| Formula | Space group | System | Functional | Result | observed |
|---|---|---|---|---|---|
| triphylite (FeLiO4P) | - | - | GGA-PBEsol | length of lattice vector a 10.23 Å; b lattice parameter 5.965 Å; c lattice constant 4.680 Å; volumetric mass density 3.669 g/cm3; mean nearest-neighbour distance 1.695 Å; shortest bond length from Li to its first coordination sphere 2.076 Å | a = 10.322, b = 6.003, c = 4.686 Å (olivine, Pnma setting, powder XRD refinement, on the paper's own axes), density = 3.6 g/cm³ (triphylite) |
| trigonal AgAlCu | P3m1 | 3 GPa | r²SCAN | length of lattice vector a 2.790 Å; c lattice constant 6.412 Å; volumetric mass density 7.622 g/cm3; mean nearest-neighbour distance 2.592 Å; shortest bond length from Ag to its first coordination sphere 2.722 Å; longest Ag–neighbour distance in the first coordination sphere 2.790 Å | - |
| 3R-MoSe2 | R3m | - | PBE+D3(BJ) | length of lattice vector a 3.284 Å; c lattice constant 18.98 Å; volumetric mass density 7.135 g/cm3; mean nearest-neighbour distance 2.528 Å; shortest bond length from Se to its first coordination sphere 2.527 Å; longest Se–neighbour distance in the first coordination sphere 2.529 Å | a = 3.292, c = 19.392 Å (3-layer polytype, powder); MoSe2 (P63/mmc): density = 6.9 g/cm³ |
| trigonal ordered TiTa1.5Nb1.5C2 | P3m1 | - | r²SCAN | length of lattice vector a 3.104 Å; c lattice constant 19.76 Å; volumetric mass density 9.720 g/cm3; mean nearest-neighbour distance 2.178 Å; shortest bond length from C to its first coordination sphere 2.156 Å; longest C–neighbour distance in the first coordination sphere 2.194 Å | - |
| hexagonal AuPt | P-6m2 | +0.75% (0001) biaxial strain | GGA-PBEsol | length of lattice vector a 2.804 Å; c lattice constant 4.731 Å; volumetric mass density 20.21 g/cm3; mean nearest-neighbour distance 2.804 Å; shortest bond length from Au to its first coordination sphere 2.804 Å; longest Au–neighbour distance in the first coordination sphere 2.866 Å | - |
| SbSe4V | - | atomically thin sheet, uniaxially strained in-plane by +1.6%, normal to a shortest lattice vector | GGA-PBEsol | length of lattice vector a 3.488 Å; b lattice parameter 6.733 Å; mean nearest-neighbour distance 2.519 Å; vertical distance between the top and bottom atoms 3.079 Å; shortest bond length from Sb to its first coordination sphere 2.741 Å; longest Sb–neighbour distance in the first coordination sphere 2.745 Å | - |
| Ta2Nb4AsP5 | Cm | -2% uniaxial strain along [010] | r²SCAN | length of lattice vector a 12.03 Å; b lattice parameter 3.276 Å; c lattice constant 10.17 Å; volumetric mass density 8.321 g/cm3; mean nearest-neighbour distance 2.531 Å; shortest bond length from Ta to its first coordination sphere 2.518 Å | - |
| orthorhombic AgAu2 | Cmcm | -1% (001) biaxial strain | GGA-PBE | length of lattice vector a 4.131 Å; b lattice parameter 12.24 Å; c lattice constant 4.217 Å; volumetric mass density 15.63 g/cm3; mean nearest-neighbour distance 2.898 Å; shortest bond length from Ag to its first coordination sphere 2.897 Å | - |